Computed values

ordered LiGa0.5Al0.5O2 (C2/m) (+2% (001) biaxial strain) was studied in DFT (PBE) (remark: doubtful), where its harmonic mean of the directional hole effective masses equals 1.281 mₑ. CrNiSb (P-62m) (-0.5% (0001) biaxial strain) was studied in DFT (PBEsol), where its lattice parameter along the a axis equals 6.413 Å, its c-axis lattice parameter equals 3.899 Å, its mass per unit volume equals 8.338 g/cc, its ⟨d_NN⟩ equals 2.548 Å, its shortest bond length from Sb to its first coordination sphere equals 2.467 Å and its d_max from Sb to its first coordination shell equals 2.737 Å. In the lab, Si (Fd-3m) shows a bulk modulus of 98 GPa (isothermal). hexagonal diamond Si was studied in DFT (PBEsol), where its incompressibility equals 94 GPa. Within RPBE, MoAl4 (Immm) is found to have a N(E) within ~0.2 eV of E_F of 0.455 states/eV per atom, a spin polarization near the Fermi level of -2.72 % and a maximum local spin moment of 0.392 μ_B. Within DFT (PBEsol), Ag2In2GeS6 (Cc) (shear strain of +3.38% between the [010] and [001] directions) is found to have an electron effective mass m* of 0.18 mₑ. Within WC, Ba2ZrTiO6 (P4/mmm) (+2.4% biaxial strain in the (001) plane) (remark: doubtful: it includes the strain energy of another functional's geometry) is found to have a strain energy per atom of 20.17 meV per atom. Within DFT (PBE), VRuP6 (P-1) is found to have a volume of 15.8 Å^3/atom. NiCu (Pm-3m) was studied in BLYP (remark: doubtful: it includes the strain energy of another functional's geometry), where its E_f equals 0.10 eV per atom. ScGaO3 (P6_3/mmc) (-2.4% (11-20) biaxial strain) was studied in r2SCAN meta-GGA, where its lattice parameter along the a axis equals 3.248 Å, its c-axis lattice parameter equals 11.47 Å, its mass per unit volume equals 5.033 g/cc, its ⟨d_NN⟩ equals 1.941 Å, its shortest bond length from Ga to its first coordination sphere equals 1.891 Å and its d_max from Ga to its first coordination shell equals 1.912 Å. Mn3Ta4O13 (Cm) was studied in PBE+U, where its E_f equals -2.85 eV per atom. AsGa3N4 (P3m1) was studied in DFT (PBEsol) (remark: without LO-TO splitting), where its highest-frequency Γ mode without LO–TO splitting equals 611 1/cm. Within PBE+D3(BJ), In3GaS4 (P3m1) (on the lattice of In3GaSe4) is found to have an electron effective mass m* of 0.17 mₑ. Within DFT (PBEsol), ordered In0.5Ga0.5AlSe3 (Pm) (shear strain of +1.5% between the [001] and [010] directions) is found to have an electron effective mass m* of 0.20 mₑ. Within DFT (PBE), HfNbO4 (Pc) is found to have an E_f of -2.91 eV per atom. Within r2SCAN meta-GGA, NaNb4O5F (P4/mmm) (-1% (001) biaxial strain) is found to have a lattice parameter along the a axis of 4.112 Å, a c-axis lattice parameter of 8.283 Å, a mass per unit volume of 5.852 g/cc, a ⟨d_NN⟩ of 2.142 Å, a shortest bond length from F to its first coordination sphere of 2.146 Å and a d_max from F to its first coordination shell of 2.146 Å. Hg2ZnTe3 (Imm2) (under uniaxial strain of +1% in the [010] direction) was studied in DFT-LDA, where its volume equals 31.7 Å^3/atom. Within DFT (PBEsol), Sr2HfSnO6 (I4/m) (-2% biaxial strain in the (001) plane) is found to have a strain energy per atom of 10.71 meV per atom and an average in-plane stress (tensile positive) of -6.347 GPa. Within DFT (PBE), ordered Ge0.5Si0.5O2 (Cmmm) is found to have a volume of 8.9 Å^3/atom. Within DFT (PBE), PdNiZn2 (Pmmm) (shear strain of +2.4% between the [100] and [001] directions) is found to have a N(E) within ~0.2 eV of E_F of 0.283 states/eV per atom, an average electron speed at the Fermi level of 7.838 10⁵ m/s, a strain energy per atom of 1.118 meV per atom and a shearing stress of 1.230 GPa. TiSiC2 (Cm) (+1.6% biaxial strain in the (001) plane) was studied in r2SCAN meta-GGA (remark: doubtful), where its electron effective mass m* equals 6.04 mₑ. HfZr3S8 (P-43m) was studied in DFT (PBEsol), where its minimum optical phonon frequency ω_min at the Γ point (imaginary modes negative) equals 23.43 1/cm and its n_e − n_o equals 0.000. Pb4HgS5 (I-4m2) was studied in DFT (PBE) (remark: doubtful), where its electron effective mass m* equals 0.59 mₑ. LaY2N3 (P-3m1) was studied in WC (remark: doubtful: the gap is so narrow that the bands may be crossed or inverted), where its calculated band gap E_g equals 0.13 eV. In experiments on GeO2 (rutile, P42/mnm), the optical gap is 5.35 eV (direct-allowed transition). Within DFT-LDA, GeO2 (P4_12_12) (remark: doubtful) is found to have a calculated smallest direct gap of 3.374 eV. Within DFT (PBEsol), HfZr2O6 (C2) is found to have an electron effective mass m* of 0.63 mₑ. Within WC, LiVF3 (R-3) (-4.5% (0001) biaxial strain) is found to have a maximum local spin moment of 1.980 μ_B. Within DFT (PBE), Ta5W2C7 (R-3m) (under an applied pressure of 5 GPa) is found to have a volume of 10.8 Å^3/atom. Ti3Al5 (Pmmm) (+3% biaxial strain in the (010) plane) was studied in DFT (PBE), where its N(E) within ~0.2 eV of E_F equals 0.658 states/eV per atom. A nanosheet of ZrSnP2Cl2 was studied in HSE06 hybrid DFT, where its calculated band gap E_g equals 1.08 eV. Cs2BaZrS4 (P-3m1) was studied in RPBE, where its E_f equals -1.48 eV per atom. Measurements on Pt (Fm-3m) find a volume of 15.08 Å³/atom (diffraction). Pt (Fm-3m) was studied in DFT (PBE), where its volume equals 15.6 Å^3/atom. Within DFT (PBE), CoNi5Al6 (P2/m) is found to have a magnetic moment per atom of 0.03 Bohr magnetons per atom.